Calculated properties

SnSe2 (Fd-3m), (001) surface, 11.1 Å film / HSE06@PBE / calculated band gap 0.9 eV; vs experiment: bulk SnSe2 (P-3m1): optical gap 1.21 eV (300 K, piezoreflectance)
ScBN2 (C2/m), (001) surface, 4.9 Å film / PET-OMat-S (machine-learned potential) / surface energy 0.4 J/m2
ordered Ge0.5Si0.5O2 (C2), (0 0 1) surface plane, 19.0 Å film / SCAN (remark: doubtful: it includes the strain energy of another functional's geometry) / surface energy 1.4 J/m2
Zr3Se2S4 (P-1), freestanding sheet, 1 layer / r2SCAN+rVV10 / ionization energy 6.5 eV
L10 IrV (P4/mmm) / DFT (PBE) / density of states within about 0.2 eV of the Fermi level 1.069 states/eV per atom / mean Fermi velocity 4.551 10⁵ m/s
TiFe3Co2 (Cmmm), (1 0 0) surface plane, 8.0 Å film / DFT (PBEsol) (remark: doubtful) / work function 4.7 eV
SnSi2O6 (C2), In atom occupying a Sn lattice site (In_Sn), 1 in 4 / DFT (PBEsol) / substitution energy 2.4 eV
Nb2WVO8 (P2/m), F atom occupying an O lattice site (F_O) (next to 1 Nb and 2 V), 12.5% F / DFT (PBE) (remark: doubtful: the cell's symmetry or starting geometry may have kept it from a lower structure) / density of states within about 0.4 eV of the Fermi level 0.430 states/eV per atom / spin polarisation near the Fermi level 23.72 % / net spin moment of the cell 1.715 μB / largest spin moment on one atom 1.532 μB
FeB-type titanium monosilicide / DFT (PBEsol) / lattice constant a 6.455 Å / lattice constant b 3.621 Å / lattice constant c 4.963 Å / density 4.349 g/cm³ / mean distance to the nearest neighbour 2.467 Å / shortest distance between two atoms 2.391 Å; vs experiment: a = 6.55, b = 3.64, c = 4.99 Å (published cell of synthetic TiSi, on the paper's own axes), density 4.21 g/cm³ (X-ray)
chalcopyrite silver aluminium diselenide, neutral Se self-interstitial (Se_i), 32-atom cell, from the pure elements / DFT (PBEsol) / formation energy 1.6 eV
GeSi3C3Sn (R3m), (11-20) surface plane, 5.0 Å film / DFT (PBE) / density of states within about 0.2 eV of the Fermi level 0.285 states/eV per atom
Ti2VCN2 (Immm) / PET-OMat-S (machine-learned potential) / bulk modulus 274 GPa
FeB-type HfSi (Pnma), (001) surface, 13.0 Å film / r2SCAN meta-GGA (remark: doubtful: it includes the strain energy of another functional's geometry) / surface energy 2.5 J/m2
tungsten sulfide selenide (P-1), Bi atom occupying a Se lattice site (Bi_Se) (site 1 of 2), 1 in 8 / HSE06 hybrid DFT (remark: doubtful) / net spin moment of the cell 0.500 μB / largest spin moment on one atom 0.079 μB
InGa2AlAs4 (P-4m2), Ge atom occupying an In lattice site (Ge_In), 1 in 4 / DFT-LDA / calculated gap between filled and empty levels 0.000 eV
magnesium ditantalate (P42/mnm), Nb atom occupying a Ta lattice site (Nb_Ta), 1 in 8 / r2SCAN meta-GGA (remark: doubtful: it includes the strain energy of another functional's geometry) / substitution energy 1.4 eV